Calculated properties

According to r2SCAN+D3(BJ)-ATM, Ga substituting for In (site 1 of 2) in CuZn3InS5 in P1 (1 in 4) has a theoretical largest gap near E_F of 1.483 eV and a theoretical HOMO-LUMO energy gap ΔE_HL of 1.483 eV.

According to DD-PBE0, Mo at the Lu position (Mo_Lu) in M'-lutetium tantalate (1-in-4 replacement) (remark: doubtful) has a theoretical largest gap near E_F of 3.421 eV.

According to HSE, Cr at the Al position (Cr_Al) (6-fold site) in andalusite (Al2SiO5) (1-in-8 replacement) has a theoretical largest gap near E_F of 5.072 eV, a theoretical HOMO-LUMO energy gap ΔE_HL of 5.072 eV, a net magnetic moment of the simulation cell (spin only) of 3 μB and a max. atomic spin moment m_s of 2.539 μB. As measured, undoped Al2SiO5 (andalusite, Pnnm) has a band gap of 9.2 eV (300 K, normal-incidence specular reflectance).

At the BEEF-vdW level, Ca substituting for In in InGaZnO4 in R3m (1 in 4) shows a theoretical largest gap near E_F of 1.738 eV and a theoretical HOMO-LUMO energy gap ΔE_HL of 0.000 eV. In experiments on undoped InGaZnO4 (R-3m), the band gap is 3.27 eV (powder, optical gap).

At the HSE level, Ni at the Zn position (Ni_Zn) in triclinic ZnIn2S2Se2 in P1, #1 (1-in-5 replacement) shows a theoretical largest gap near E_F of 2.192 eV, a theoretical HOMO-LUMO energy gap ΔE_HL of 2.192 eV, a net magnetic moment of the simulation cell (spin only) of 2 μB and a max. atomic spin moment m_s of 1.548 μB.

At the HSE level, Sb at the Si position (Sb_Si) (site 3 of 4) in monoclinic SnSi2N4 in Pm, #6 (1-in-8 replacement) (remark: doubtful) shows a theoretical largest gap near E_F of 1.300 eV.

At the HSE level, Zn at the Hg position (Zn_Hg) in monoclinic Cu2HgSiSeTe3 in Cm, #8 (1-in-4 replacement) shows a theoretical largest gap near E_F of 0.839 eV and a theoretical HOMO-LUMO energy gap ΔE_HL of 0.839 eV.

At the GGA-PBEsol level, neutral interstitial Rb (Rb_i) in rhombohedral rubidium calcium chloride in R3c, #161 (cell size N_atoms = 30) shows a theoretical largest gap near E_F of 5.147 eV and a theoretical HOMO-LUMO energy gap ΔE_HL of 0.000 eV.

At the HISS level, S substituting for O (next to 4 Ca and 2 Sr) in SrCa4O5 in C2/m (1 in 15) shows a theoretical largest gap near E_F of 5.452 eV and a theoretical HOMO-LUMO energy gap ΔE_HL of 5.452 eV.

According to HSE, neutral interstitial K (K_i) in orthorhombic Rb4KI5 in Immm, #71 (cell size N_atoms = 30) has a theoretical largest gap near E_F of 4.648 eV and a theoretical HOMO-LUMO energy gap ΔE_HL of 0.000 eV.

At the HSE level, rhombohedral Ba3Ta2O8 in R-3m, #166 shows a theoretical largest gap near E_F of 6.063 eV and a theoretical HOMO-LUMO energy gap ΔE_HL of 6.063 eV.

At the r²SCAN level, Pb at the Ba position (Pb_Ba) in orthorhombic barium uranate in Pbcm, #57 (1-in-4 replacement) shows a theoretical largest gap near E_F of 2.191 eV and a theoretical HOMO-LUMO energy gap ΔE_HL of 2.191 eV.

According to HSE, a neutral vacant Sb site (Va_Sb) in orthorhombic Ga2Al3P3Sb2 in Imm2, #44 (cell size N_atoms = 30) (remark: doubtful) has a theoretical largest gap near E_F of 0.263 eV.

At the HSE level, P substituting for As in AsOF in Cc (1 in 12) shows a theoretical largest gap near E_F of 5.224 eV and a theoretical HOMO-LUMO energy gap ΔE_HL of 5.224 eV.

At the r²SCAN level, vanadium at the Nb position in monoclinic TaNbO5 in C2/m, #12 (1-in-4 replacement) shows a theoretical largest gap near E_F of 1.798 eV and a theoretical HOMO-LUMO energy gap ΔE_HL of 1.798 eV.

At the M06-SX level, Cl at the O position (Cl_O) in rhombohedral TiVO3 in R-3, #148 (1-in-24 replacement) shows a theoretical largest gap near E_F of 1.687 eV, a theoretical HOMO-LUMO energy gap ΔE_HL of 1.687 eV, a net magnetic moment of the simulation cell (spin only) of 1 μB and a max. atomic spin moment m_s of 2.553 μB.

According to r2SCAN+rVV10+SOC, C substituting for Ge in GeSi5 in Amm2 (1 in 12) has a theoretical largest gap near E_F of 0.494 eV and a theoretical HOMO-LUMO energy gap ΔE_HL of 0.494 eV.

According to DD-RSH-CAM, Ti substituting for Ni in NiTa2O6 in P42/mnm (1 in 4) (remark: doubtful: the moment doesn't fit the electron count, so bands are partly filled on this k-mesh) has a theoretical largest gap near E_F of 2.319 eV, a theoretical HOMO-LUMO energy gap ΔE_HL of 0.000 eV, a net magnetic moment of the simulation cell (spin only) of 6.5 μB and a max. atomic spin moment m_s of 1.826 μB.

At the PBE0 level, monoclinic Hf3VO8 in C2/m, #12 (remark: doubtful) shows a theoretical largest gap near E_F of 3.538 eV.

According to HSE, a neutral vacant Cd site (Va_Cd) (site 5 of 6) in monoclinic Cd6SSe4Te in Cm, #8 (cell size N_atoms = 36) has a theoretical largest gap near E_F of 1.403 eV and a theoretical HOMO-LUMO energy gap ΔE_HL of 0.000 eV.

According to r2SCAN-L, Li at the Ni position (Li_Ni) in cubic rubidium nickel fluoride in Pm-3m, #221 (1-in-6 replacement) (remark: doubtful: the moment doesn't fit the electron count, so bands are partly filled on this k-mesh) has a theoretical largest gap near E_F of 1.947 eV and a theoretical HOMO-LUMO energy gap ΔE_HL of 0.000 eV.

At the OFR2 level, neutral Li in an interstitial position (Li_i) in trigonal InMnGaF6 in P312, #149 (cell size N_atoms = 27) shows a theoretical largest gap near E_F of 1.186 eV and a theoretical HOMO-LUMO energy gap ΔE_HL of 0.858 eV.

At the EV93 level, a neutral vacant Mg site (Va_Mg) (site 2 of 2) in rhombohedral Mg2ZrSnO6 in R3, #146 (cell size N_atoms = 40) shows a theoretical largest gap near E_F of 4.246 eV and a theoretical HOMO-LUMO energy gap ΔE_HL of 0.197 eV.

According to r²SCAN, Mg at the Ga position (Mg_Ga) (next to 1 As and 3 P) in monoclinic In4Ga2P3As3 in Pm, #6 (1-in-4 replacement) has a theoretical largest gap near E_F of 0.669 eV and a theoretical HOMO-LUMO energy gap ΔE_HL of 0.000 eV.

At the HSE level, Ni at the Cu position (Ni_Cu) in 2H-YCuO2 in P63/mmc, #194 (1-in-8 replacement) (remark: doubtful) shows a theoretical largest gap near E_F of 2.064 eV. In the lab, undoped YCuO2 (phase not stated) shows an optical gap of 3.5 eV.

At the HSE level, Sr at the K position (Sr_K) (site 1 of 2) in rhombohedral K3LaBr6 in R-3, #148 (1-in-12 replacement) shows a theoretical largest gap near E_F of 5.402 eV and a max. atomic spin moment m_s of 0.106 μB.

At the B3LYP level, trigonal Cd2OS in P3m1, #156 shows a theoretical largest gap near E_F of 0.895 eV and a theoretical HOMO-LUMO energy gap ΔE_HL of 0.895 eV.

According to HSE, Al at the Cd position (Al_Cd) (site 2 of 3) in monoclinic Cd3PCl3 in Pm, #6 (1-in-12 replacement) has a theoretical largest gap near E_F of 1.994 eV and a theoretical HOMO-LUMO energy gap ΔE_HL of 0.000 eV. When undoped Cd3PCl3 (phase not stated) is measured, the optical gap is 2.7 eV (UV-visible absorption).

At the DFT-LDA level, a neutral Zr vacancy (next to 4 S and 2 Se) in Hf2Zr2S3Se5 in P1 (24-atom cell) (remark: doubtful: the cell, or its vacuum, may be too small for this result) shows a theoretical largest gap near E_F of 0.383 eV and a theoretical HOMO-LUMO energy gap ΔE_HL of 0.383 eV.

According to WC, a neutral Sc vacancy (site 2 of 2) in ScInGaN3 in C2 (48-atom cell) has a theoretical largest gap near E_F of 2.016 eV and a theoretical HOMO-LUMO energy gap ΔE_HL of 0.000 eV.

At the PBE0-1/3 level, tetragonal Sn2TiO4 in P42/mbc, #135 shows a theoretical largest gap near E_F of 3.249 eV and a theoretical HOMO-LUMO energy gap ΔE_HL of 3.249 eV. When it is measured, the band gap is 1.5 eV (powder, surface photovoltage spectroscopy).

At the HSE level, neutral F in an interstitial position (F_i) in tetragonal Cs2MgCdP2 in P-4m2, #115 (cell size N_atoms = 24) shows a theoretical largest gap near E_F of 1.720 eV and a theoretical HOMO-LUMO energy gap ΔE_HL of 0.000 eV.